Computed values

Compound	Space group	System	Method	Remark	Result	measured
Nd-La compound NdLa	R-3m, No. 166	-	MACE-MPA-0 (machine-learned potential)	-	modulus of rigidity (Hill average) 18.08 GPa; E_Hill 44.54 GPa; second-order elastic constant C11 56.52 GPa; second-order elastic constant C12 15.49 GPa; second-order elastic constant C13 10.68 GPa; second-order elastic constant C33 62.63 GPa	-
Al2AsBi	P3m1	on the lattice of Al2AsSb	LDA	doubtful	modulus of rigidity (Hill average) 28.98 GPa; E_Hill 76.12 GPa; second-order elastic constant C11 109.0 GPa; second-order elastic constant C12 56.37 GPa; second-order elastic constant C13 36.28 GPa; second-order elastic constant C33 135.9 GPa	-
half-Heusler LiMgBi	-	-	r2SCAN	-	modulus of rigidity (Hill average) 25.27 GPa; E_Hill 61.04 GPa; second-order elastic constant C11 62.83 GPa; second-order elastic constant C12 20.86 GPa; second-order elastic constant C44 28.60 GPa	-
Ge	-	-	LAK	-	modulus of rigidity (Hill average) 52.88 GPa; E_Hill 124.0 GPa; second-order elastic constant C11 116.3 GPa; second-order elastic constant C12 36.39 GPa; second-order elastic constant C44 63.78 GPa	shear modulus = 53 GPa, Young's modulus = 138 GPa, C11 = 129 GPa (single crystal, 300 K), C12 = 48.3 GPa (diamond, 300 K), C44 = 67 GPa (single crystal, 293 K, ultrasonic)
ordered EuS0.5Te0.5	P4/mmm, No. 123	-	PET-OMat-S (machine-learned potential)	-	modulus of rigidity (Hill average) 27.87 GPa; E_Hill 68.06 GPa; second-order elastic constant C11 76.43 GPa; second-order elastic constant C12 36.24 GPa; second-order elastic constant C13 9.21 GPa; second-order elastic constant C33 103.8 GPa	-
AlN (aluminum nitride)	F-43m, No. 216	-	PET-OMat-S (machine-learned potential)	-	modulus of rigidity (Hill average) 125.3 GPa; E_Hill 308.1 GPa; energy difference ΔE with respect to the wurtzite phase 21.63 meV/atom; Poisson's ratio (Hill) 0.230; theoretical Vickers hardness (Hv, empirical model) 18.92 GPa; longitudinal sound speed in the polycrystalline material 10.57 km/s	AlN (P63mc): shear modulus = 131 GPa, Young's modulus = 320 GPa (ceramic), Poisson's ratio = 0.25 (ceramic, 298 K), longitudinal speed of sound = 10400 m/s (single crystal, thickness extensional mode); AlN (hexagonal, P63mc): Vickers hardness = 1200 kgf/mm²
Ca2AlTaO6 (calcium aluminum tantalum oxide)	P4/mmm, No. 123	-	LDA	-	modulus of rigidity (Hill average) 112.4 GPa; E_Hill 284.6 GPa; second-order elastic constant C11 441.4 GPa; second-order elastic constant C12 94.56 GPa; second-order elastic constant C13 100.9 GPa	-
TiTaSi2 (titanium tantalum silicide)	P4/mmm, No. 123	-	PET-OMat-S (machine-learned potential)	-	modulus of rigidity (Hill average) 40.62 GPa; E_Hill 110.6 GPa; second-order elastic constant C11 190.1 GPa; second-order elastic constant C12 165.3 GPa; second-order elastic constant C13 41.45 GPa; second-order elastic constant C33 324.4 GPa	-
AgNa2N (silver sodium nitride)	P4/mmm, No. 123	-	PET-OMat-S (machine-learned potential)	-	modulus of rigidity (Hill average) 15.25 GPa; E_Hill 39.41 GPa; second-order elastic constant C11 58.00 GPa; second-order elastic constant C12 3.83 GPa; second-order elastic constant C13 10.72 GPa; second-order elastic constant C33 146.4 GPa	-
PdNiGeSi	P4mm, No. 99	-	SevenNet-0 (machine-learned potential)	-	modulus of rigidity (Hill average) 18.73 GPa; E_Hill 53.93 GPa; second-order elastic constant C11 150.5 GPa; second-order elastic constant C12 144.9 GPa; second-order elastic constant C13 121.5 GPa; second-order elastic constant C33 312.1 GPa	-
Al7P2As5	R3m, No. 160	-	GFN1-xTB (tight binding)	-	modulus of rigidity (Hill average) 30.63 GPa; E_Hill 79.87 GPa; second-order elastic constant C11 116.6 GPa; second-order elastic constant C12 47.67 GPa; second-order elastic constant C13 39.44 GPa; second-order elastic constant C33 124.8 GPa	-
half-Heusler VRuSb	-	-	PET-OMat-S+D3(BJ) (machine-learned potential)	-	modulus of rigidity (Hill average) 43.22 GPa; E_Hill 119.0 GPa; second-order elastic constant C11 224.4 GPa; second-order elastic constant C12 129.2 GPa; second-order elastic constant C44 40.53 GPa; Poisson's ratio (Hill) 0.377	-
Mg2AsBr	R3m, No. 160	-	PBE+D3(BJ)	-	modulus of rigidity (Hill average) 10.39 GPa; E_Hill 27.90 GPa; second-order elastic constant C11 64.03 GPa; second-order elastic constant C12 38.18 GPa; second-order elastic constant C13 14.38 GPa	-
In2GaAlSb4	R3m	-	MACE-MPA-0 (machine-learned potential)	-	modulus of rigidity (Hill average) 20.43 GPa; E_Hill 53.12 GPa; second-order elastic constant C11 76.84 GPa; second-order elastic constant C12 30.15 GPa; second-order elastic constant C13 25.14 GPa; second-order elastic constant C33 84.70 GPa	-
wurtzite ZnS	P63mc	-	PBEsol	-	modulus of rigidity (Hill average) 33.99 GPa; E_Hill 89.23 GPa; second-order elastic constant C11 127.0 GPa; second-order elastic constant C12 60.48 GPa; second-order elastic constant C13 47.02 GPa	shear modulus = 33.3 GPa (single crystal), Young's modulus = 87.3 GPa (single crystal), C11 = 124 GPa (wurtzite (2H), single crystal, 298 K), C12 = 66.3 GPa, C13 = 45 GPa (wurtzite (2H), single crystal, 298 K)
CdZnSSe	P3m1, No. 156	-	Stillinger-Weber (force field)	-	modulus of rigidity (Hill average) 35.10 GPa; E_Hill 90.00 GPa; second-order elastic constant C11 115.8 GPa; second-order elastic constant C12 48.40 GPa; second-order elastic constant C13 41.56 GPa; second-order elastic constant C33 125.1 GPa	-